Simulation summary

Compound  Space group  System  observed  Method  Result
Ta2NbN3  P3  bismuth on the niobium site (3-fold site), 1 in 6  -  DFT (PBEsol)  unit-cell edge length a 5.234 Å; lattice constant c 5.777 Å; doped-site bond distance d_avg, averaged over the 3 nearest neighbours 2.277 Å; relative change in volume per atom 1.748 %
NbWCSi  Pmm2  arsenic on the silicon site, 1 in 8  -  DFT (PBEsol)  unit-cell edge length a 2.856 Å; cell parameter along the b axis 2.873 Å; lattice constant c 6.537 Å; doped-site bond distance d_avg, averaged over the 10 nearest neighbours 2.813 Å; relative change in volume per atom 0.250 %
NbMoSSe3  P3m1  tantalum on the niobium site (next to 3 S and 3 Se), 25% Ta  -  r2SCAN+D3(BJ)  unit-cell edge length a 3.345 Å; lattice constant c 25.52 Å; doped-site bond distance d_avg, averaged over the 6 nearest neighbours 2.520 Å; relative change in volume per atom 0.057 %
Na3Ag2Cl5  C2/m  lithium on the sodium site (site 1 of 2), 1 in 9  -  DFT (PBE)  unit-cell edge length a 6.946 Å; cell parameter along the b axis 4.010 Å; lattice constant c 16.20 Å; doped-site bond distance d_avg, averaged over the 6 nearest neighbours 2.701 Å; relative change in volume per atom -1.563 %
wurtzite AlAs  P63mc  -  -  DFT (PBE)  unit-cell edge length a 4.045 Å; lattice constant c 6.647 Å
SrCu2O3  Cmmm  -  a = 3.931, b = 11.563, c = 3.493 Å (powder, diffraction, on the paper's own axes)  DFT (r2SCAN)  unit-cell edge length a 3.927 Å; cell parameter along the b axis 11.48 Å; lattice constant c 3.512 Å; crystal density 5.512 g/cm³; average nearest-neighbor distance ⟨dNN⟩ 2.013 Å; shortest interatomic distance 1.889 Å
WTaSe4  -  atomically thin sheet  -  DFT (PBEsol)  unit-cell edge length a 3.352 Å; cell parameter along the b axis 5.812 Å; average nearest-neighbor distance ⟨dNN⟩ 2.541 Å; vertical distance between the top and bottom atoms 3.373 Å; average distance from Ta to its 6 nearest neighbors 2.568 Å
WMo3Se2Te6  P3m1  Br substituting for Se (next to 3 W), 1 in 6  -  rev-vdW-DF2  unit-cell edge length a 3.475 Å; lattice constant c 27.62 Å; doped-site bond distance d_avg, averaged over the 3 nearest neighbours 2.698 Å; relative change in volume per atom -0.133 %
MgZnO2  Pm  -  -  DFT (PBE)  unit-cell edge length a 5.259 Å; cell parameter along the b axis 3.040 Å; lattice constant c 7.426 Å
Ga2AlN3  Immm  cadmium on the gallium site, 1 in 10  -  DFT (PBEsol)  unit-cell edge length a 2.972 Å; cell parameter along the b axis 4.203 Å; lattice constant c 8.941 Å; doped-site bond distance d_avg, averaged over the 6 nearest neighbours 2.243 Å; relative change in volume per atom 2.878 %
CsRb3  Fm-3m  -  -  DFT (PBEsol)  unit-cell edge length a 11.33 Å
CaPbF4  R-3m  under -1% of biaxial strain in the (0001) plane ({111} on the underlying cubic axes)  -  DFT (PBEsol)  unit-cell edge length a 3.971 Å; lattice constant c 19.85 Å
Ta3WMo2  Amm2  -  -  DFT (r2SCAN)  unit-cell edge length a 4.632 Å; cell parameter along the b axis 3.211 Å; lattice constant c 13.52 Å
MoWS4  P-6m2  chlorine on the sulfur site (next to 3 W), 1 in 16  -  PBE+D3(BJ)  unit-cell edge length a 3.145 Å; lattice constant c 12.10 Å; doped-site bond distance d_avg, averaged over the 3 nearest neighbours 2.509 Å; relative change in volume per atom -0.369 %
SiO2  P1  -  -  DFT (PBEsol)  unit-cell edge length a 4.923 Å; cell parameter along the b axis 7.091 Å; lattice constant c 7.097 Å
Ba2ZrTaO6  Cmmm  strontium on the barium site, 1 in 6  -  DFT (r2SCAN)  unit-cell edge length a 5.855 Å; cell parameter along the b axis 5.858 Å; lattice constant c 8.289 Å; doped-site bond distance d_avg, averaged over the 12 nearest neighbours 2.904 Å; relative change in volume per atom -0.686 %